rock-salt TaC (Fm-3m)
functional: LDA
cell volume per atom: 10.7 Å3/atom
experiment: volume = 11.04 Å³/atom (diffraction)

trigonal CuCo$_{2}$ (P$\bar{3}$m1), +2% biaxial strain in the (0001) plane
functional: r²SCAN
calculated energy gap: 0.00 eV

orthorhombic CrScLa$_{2}$ (Pmm2)
functional: LDA
cell volume per atom: 24.0 Å3/atom

rhombohedral CdPbTe$_{2}$ (R3m)
functional: LDA
CBM effective mass: 0.31 m0